Simulation summary

compound; space group; case; functional; remark; result; measured
HfWO5; I4mm, no. 107; -; PET-OMAD-S (machine-learned potential); without LO-TO splitting; highest-frequency Γ mode without LO–TO splitting 1019 cm^-1; -
WMoSe4; -; ultrathin sheet, uniaxial strain of +2.25% in the sheet plane, transverse to the shortest primitive vector; GFN1-xTB (tight binding); without LO-TO splitting; highest-frequency Γ mode without LO–TO splitting 305 cm^-1; -
BaSrF4; Pmn21, no. 31; -; DFT (PBE); -; "lattice parameter along the a axis 4.007 angstrom; b-axis lattice constant 6.606 angstrom; unit-cell edge length c 7.734 angstrom; crystallographic density Dx 4.882 g cm⁻³; mean NN distance 2.525 angstrom; shortest Sr nearest-neighbour distance 2.452 angstrom"; -
Mo4Se3Te5; Pm, no. 6; -; rev-vdW-DF2; -; average volume per atom 23.5 A^3/atom; -
TlMnSnF7; Cmcm; -; r2SCAN meta-GGA; -; highest spin moment of any atom 4.630 Bohr magnetons; -
LiInO2; I41/amd; +1.5% biaxial strain in the (001) plane; DFT (PBEsol); -; "lattice parameter along the a axis 4.404 angstrom; unit-cell edge length c 9.069 angstrom; crystallographic density Dx 5.806 g cm⁻³; mean NN distance 2.170 angstrom; shortest Li nearest-neighbour distance 2.205 angstrom; maximum first-shell bond length around lithium 2.376 angstrom"; unstrained LiInO2 (tetragonal α-LiFeO2 structure, I41/amd): a = 4.3, c = 9.32 Å
NaAgBr2; P4/mmm, no. 123; -; BLYP; -; "directionally averaged hole effective mass (harmonic mean) 0.737 m0; isotropic shear modulus μ (Hill approximation) 9.29 GPa; E_VRH 24.85 GPa; elastic modulus C11 37.39 GPa; elastic modulus C12 22.25 GPa"; -
Sn6O; P-31m, no. 162; -; DFT (PBEsol); -; minimum optical phonon frequency ω_min at the Γ point (imaginary modes negative) -97.27 cm^-1; -
IrPtSi2; Pmn21, no. 31; -; SevenNet-0 (machine-learned potential); -; average volume per atom 15.0 A^3/atom; -
LiIrGa2; Fm-3m, no. 225; (001) in-plane biaxial strain of +3%; DFT (PBEsol); -; average volume per atom 13.9 A^3/atom; unstrained LiIrGa2 (Fm-3m): volume 13.53 Å³/atom (diffraction)
RuNi3Ge3Si; Pm, no. 6; (001) in-plane biaxial strain of +2.4%; DFT (PBE); -; "density of states within about 0.2 eV of the Fermi energy 0.363 states/eV per atom; strain energy per atom 11.57 meV atom⁻¹; ⟨σ∥⟩ (tension positive) 5.433 GPa"; -
Sn2SSe; R-3m, no. 166; under biaxial strain of -1.5% in the (11-20) plane, other dimensions fixed; DFT (PBEsol); without LO-TO splitting; highest-frequency Γ mode without LO–TO splitting 190 cm^-1; -
MnCoGa2; I4/mmm, no. 139; -2.25% strain along the [001] axis, no transverse cell relaxation; DFT (PBE); -; "density of states within about 0.4 eV of the Fermi energy 0.679 states/eV per atom; highest spin moment of any atom 2.544 Bohr magnetons"; -
GaAl6P7; R3m; -; DFT (PBE); -; electron band mass 0.33 m0; -
K2CaH2Br2; P4/mmm, no. 123; -; r2SCAN+D3(BJ); -; "lattice parameter along the a axis 4.510 angstrom; unit-cell edge length c 9.772 angstrom; crystallographic density Dx 2.340 g cm⁻³; mean NN distance 2.693 angstrom"; -
LiNb2AgO6; R32, no. 155; +1% uniaxial strain parallel to [0001]; DFT (PBE); -; "strain energy per atom 0.634 meV atom⁻¹; uniaxial stress σ (positive in tension) 1.715 GPa"; -
InAlO3; R32; on the lattice of InGaO3; DFT (PBE); -; electron band mass 0.22 m0; -
Al3PAs2; P3m1, no. 156; -; DFT (PBE); -; electron band mass 0.33 m0; -
Sn5Cd3O8; P4mm, no. 99; -; DFT-LDA; doubtful: it includes the strain energy of another functional's geometry; E_form -1.28 eV/atom; -
CdHg3S2Se2; P3m1, no. 156; -; Stillinger-Weber (force field); -; "isotropic shear modulus μ (Hill approximation) 24.36 GPa; E_VRH 64.30 GPa; elastic modulus C11 94.65 GPa; elastic modulus C12 44.72 GPa; elastic modulus C13 39.68 GPa; elastic modulus C33 97.22 GPa"; -
KTiSe2; R3m, no. 160; -; r2SCAN meta-GGA; -; magnetic moment 0.25 μB/atom; -
Ca2Si3C; R32; -1.2% uniaxial strain along [1-100]; DFT (PBE); -; "lattice parameter along the a axis 8.296 angstrom; unit-cell edge length c 10.69 angstrom; crystallographic density Dx 2.735 g cm⁻³; mean NN distance 2.304 angstrom; shortest Si nearest-neighbour distance 1.963 angstrom; maximum first-shell bond length around silicon 1.966 angstrom"; -
Sr2ZrHfO6; Fm-3m, no. 225; -; DFT (PBE); -; directionally averaged hole effective mass (harmonic mean) 1.222 m0; -
Ge3C; P21/m, no. 11; -; DFT (PBE); -; average volume per atom 18.0 A^3/atom; -
KSrHfBiO6; F-43m; +2.25% biaxial strain in the (001) plane, other dimensions held; DFT (PBEsol); doubtful; directionally averaged hole effective mass (harmonic mean) 1.377 m0; -
PtTl4; Im-3m, no. 229; at 3 GPa; PET-OMAD-S (machine-learned potential); -; average volume per atom 26.5 A^3/atom; -
WMoAl10; P312; +3.38% shear strain between [11-20] and [1-100]; BLYP; -; density of states within about 0.4 eV of the Fermi energy 0.185 states/eV per atom; -
Hf3Zr2TiN6; C2/m, no. 12; +1.2% uniaxial strain parallel to [001]; DFT (PBEsol); -; "density of states within about 0.4 eV of the Fermi energy 0.335 states/eV per atom; strain energy per atom 1.487 meV atom⁻¹; uniaxial stress σ (positive in tension) 4.087 GPa"; -
SnSi2Ge3; I-4m2; +3% biaxial strain in the (001) plane; GFN1-xTB (tight binding); -; minimum optical phonon frequency ω_min at the Γ point (imaginary modes negative) 50.73 cm^-1; -
PdNi3Si4; R3; -; MACE-MPA-0 (machine-learned potential); -; "elastic modulus C44 52.29 GPa; Voigt-Reuss-Hill Poisson ratio ν_VRH 0.367; speed of sound (longitudinal, polycrystalline) 5.965 km/s; speed of sound (shear waves, polycrystal) 2.735 km/s; θD from the mean sound velocity 401.5 K"; -
brookite titanium dioxide; Pbca, no. 61; +5.4% shear, axes [010] and [001]; GFN1-xTB (tight binding); -; "strain energy per atom 5.419 meV atom⁻¹; shear component of the stress tensor 3.345 GPa"; -
Mg3HgSe2Te2; Pmmm, no. 47; -; MS2; doubtful; density of states within about 0.2 eV of the Fermi energy 0.139 states/eV per atom; -